Task: estimate the PBEsol result for Ti2CoVSi2 (R3m).
Answer: V/N 14.0 A^3/atom

Q: What does r2SCAN give for CrZn12 (Im-3) (remark: not the ground state)?
A: The V/N is 15.0 A^3/atom.

Task: estimate the PBEsol result for Zr2N2O (I4/mmm).
Answer: V/N 17.6 A^3/atom

Task: estimate the PBEsol result for Au2HgSnS2Te2 (Fmm2).
Answer: V/N 27.9 A^3/atom

Task: estimate the r2SCAN result for NiPd7B4 (Cm) (uniaxial [001] strain of -0.8%).
Answer: V/N 12.3 A^3/atom

Q: What does PET-OMAD-S (machine-learned potential) give for Rh2Zn3Pt3 (C222)?
A: The V/N is 14.0 A^3/atom.

Q: What does PET-OMat-S (machine-learned potential) give for Hg2BeSeTe2 (P3m1)?
A: The V/N is 30.1 A^3/atom.

Q: What does WC give for Ti3Fe4Ga (P4/mmm) (under biaxial strain of +4.5% in the (001) plane)?
A: The V/N is 13.1 A^3/atom.

Task: estimate the PBEsol result for Ni5CdP (P4/mmm).
Answer: V/N 12.0 A^3/atom

Q: What does Stillinger-Weber (force field) give for ordered Cd0.25Hg0.75S0.5Te0.5 (R3m) (uniaxial [1-100] strain of -1%)?
A: The V/N is 29.0 A^3/atom.

Q: What does PBEsol give for AgInTeSe (P1) (ordered P1 structure with 58% unlike-atom pairs)?
A: The V/N is 30.1 A^3/atom.

Q: What does r2SCAN give for Ca2NiN2 (C2/m) (-0.5% uniaxial strain along [010])?
A: The V/N is 15.0 A^3/atom.
When unstrained Ca2NiN2 (I4/mmm) is measured, the volume is 15.56 Å³/atom (297 K, diffraction).

Q: What does PET-MAD-S 1.6 (machine-learned potential) give for In6PAs5 (R3)?
A: The V/N is 27.9 A^3/atom.

Task: estimate the r2SCAN result for Hf2OBr5 (I4/mmm).
Answer: V/N 31.8 A^3/atom

Task: estimate the OFR2 result for TlSiP (R3m).
Answer: V/N 24.4 A^3/atom

Q: What does r2SCAN+D3(BJ) give for borazine (BNH2) (at p = 1 GPa)?
A: The V/N is 8.4 A^3/atom.
When BNH2 (P43212) at ambient pressure is measured, the volume is 10.14 Å³/atom (diffraction).

Q: What does PBEsol give for ordered Ta0.5Nb0.5Zn2Tl (P4/mmm)?
A: The V/N is 16.8 A^3/atom.

Task: estimate the PBEsol result for Lu4CGa2 (I4/mmm).
Answer: V/N 21.3 A^3/atom

Task: estimate the r2SCAN result for HfTiPt3Ni3 (Fmmm).
Answer: V/N 13.9 A^3/atom

Task: estimate the HSE06+D3 result for In4Ga2Te3Se3 (P3m1) (at p = 8 GPa).
Answer: V/N 25.8 A^3/atom

Q: What does rev-vdW-DF2 give for TaMo2Se6 (Cm) (-2.4% biaxial strain in the (001) plane)?
A: The V/N is 20.1 A^3/atom.

Q: What does r2SCAN give for ordered Hf0.5Ti1.5N (P4mm)?
A: The V/N is 13.0 A^3/atom.

Task: estimate the PET-OMat-S+D3(BJ) (machine-learned potential) result for MoS2 (P-6m2).
Answer: V/N 18.7 A^3/atom
When MoS2 (R3m) is measured, the volume is 17.61 Å³/atom (diffraction).

Q: What does PBEsol give for PbTi2SnO6 (Fm-3m) (at p = 4 GPa)?
A: The V/N is 11.7 A^3/atom.